Formula & Space group & System & Functional & Remark & Result & experiment \\
\hline
high tridymite (SiO2) & - & +1.6% biaxial strain in the (10-10) plane & non-SCC DFTB (tight binding) & - & ΔE vs. the undeformed cell 6.249 meV atom⁻¹; avg. in-plane stress (+ = tension) 3.855 GPa & - \\
InB3As4 & P-43m & - & hybrid DFT (HSE06) & - & theoretical electronic band gap 0.65 eV & - \\
NaLiMn4S8 & No. 216 & +0.5% biaxial strain in the (110) plane & DFT (PBEsol) & - & volume per atom 17.4 Å³ per atom & - \\
Hf2TiNiSi4 & No. 6 & - & r²SCAN+rVV10 & - & average DOS within approximately ±0.2 eV of the Fermi level 0.467 states/eV per atom & - \\
Nb6CN2 & No. 163 & - & DFT (PBEsol) & - & volume per atom 13.3 Å³ per atom & - \\
Sn7Si & No. 156 & - & DFT (r2SCAN) & - & volume per atom 33.3 Å³ per atom & - \\
rock-salt ZnTe & No. 225 & - & DFT (PBEsol) & - & bulk elastic modulus 66 GPa & ZnTe (F-43m): bulk modulus 52 GPa \\
BaCd2PAs & No. 99 & - & DFT (PBEsol) & - & theoretical electronic band gap 0.22 eV & - \\
In2AlP2As & No. 156 & - & hybrid DFT (HSE06) & - & theoretical direct band gap 1.415 eV & - \\
zinc-blende BP & - & - & revPBE & - & mh* (harmonic average over directions) 0.285 m_e & - \\
Li6Mn2GeF18 & No. 150 & - & PBE+U & - & max. atomic spin moment ms 2.970 μB & - \\
NbCrN2 & No. 187 & - & DFT (PBEsol) & - & formation energy -0.89 eV per atom & - \\
Ge4SSe2Te & Pm & +1% biaxial strain in the (001) plane & rev-vdW-DF2 & - & longest center-to-vertex distance in the Ge coordination polyhedron 2.830 angstrom; lattice strain perpendicular to the (001) planes -0.506 % & - \\
In2AsSb & No. 115 & - & WC & - & formation energy -0.12 eV per atom & - \\
SnGe4Si & No. 156 & - & MACE-MPA-0 (machine-learned potential) & - & G_Hill 30.35 GPa; aggregate Young's modulus Y (VRH) 78.72 GPa; elastic constant C11 108.2 GPa; elastic constant C12 44.16 GPa; elastic constant C13 39.39 GPa; elastic constant C33 119.0 GPa & - \\
Fe5Co2Ni3 & No. 10 & -2% uniaxial strain along [010] & DFT (PBEsol) & - & total magnetic moment per atom 1.71 μ_B/atom & - \\
AgBi2S3Br & No. 11 & -1.2% uniaxial strain along [100] & DFT (PBEsol) & - & volume per atom 23.2 Å³ per atom & - \\
W2MoSi6 & No. 21 & -1% uniaxial strain along [001] & r²SCAN+rVV10 & - & ΔE vs. the undeformed cell 1.618 meV atom⁻¹; σ (uniaxial, tension positive) -3.958 GPa & - \\
calcite-type GaBO3 & - & - & hybrid DFT (HSE06) & - & theoretical electronic band gap 6.30 eV & - \\
hcp Co & P63/mmc & - & DFT (PBEsol) & - & total magnetic moment per atom 1.59 μ_B/atom & saturation moment per atom 1.72 μB (single crystal, Magnetization curves down to 2.4 K) \\
Na2Be3S4 & No. 187 & +2.4% biaxial strain in the (0001) plane & DFT (PBEsol) & without LO-TO splitting & highest phonon wavenumber at q = 0 (without LO–TO splitting) 683 cm-1 & - \\
RuCo2NiSi8 & No. 123 & - & DFT-LDA & doubtful: it includes the strain energy of another functional's geometry & formation energy -0.50 eV per atom & - \\
Zr3TiO8 & No. 25 & - & DFT (PBEsol) & doubtful & conduction-band effective mass 2.56 m_e & - \\
Ta2MoZn & No. 225 & - & WC & doubtful & total density of states (TDOS) at EF 0.187 states/eV per atom; Fermi-surface average of vF 2.643 10⁵ m/s & - \\
Sn3SiO8 & No. 148 & - & DFT-LDA & - & G_Hill 127.0 GPa; aggregate Young's modulus Y (VRH) 326.6 GPa; elastic constant C11 450.7 GPa; elastic constant C12 188.0 GPa; elastic constant C13 130.4 GPa & - \\
cubic LaH2 & - & -0.75% uniaxial strain along [001] & PET-OMAD-S (machine-learned potential) & - & lowest optical phonon frequency at Γ (imaginary shown as negative) 571.2 cm-1 & - \\
TaSbO5 & I4mm & at 20 GPa & DFT (PBE) & - & volume per atom 15.9 Å³ per atom & - \\
LuZr & No. 8 & -2.4% uniaxial strain along [010], other dimensions held & DFT (PBEsol) & - & average DOS within approximately ±0.2 eV of the Fermi level 1.216 states/eV per atom; ΔE vs. the undeformed cell 6.016 meV atom⁻¹; σ (uniaxial, tension positive) -3.228 GPa & - \\
BN & - & 2D sheet, -1.2% uniaxial strain along a shortest lattice vector & PET-MAD-S 1.6 (machine-learned potential) & - & lowest optical phonon frequency at Γ (imaginary shown as negative) 694.9 cm-1 & - \\
WSSe & - & 2D sheet, +1.2% biaxial strain in its plane & DFT (PBEsol) & doubtful & ionization potential (IP) 5.83 eV & - \\
LiFeNbO4 & No. 74 & - & revPBE & - & average DOS within approximately ±0.4 eV of the Fermi level 0.379 states/eV per atom; electron spin polarization in an energy window around EF -89.75 %; max. atomic spin moment ms 3.708 μB & - \\
h-WO3 & No. 191 & at 3 GPa & DFT (PBEsol) & doubtful & mh* (harmonic average over directions) 1.841 m_e & - \\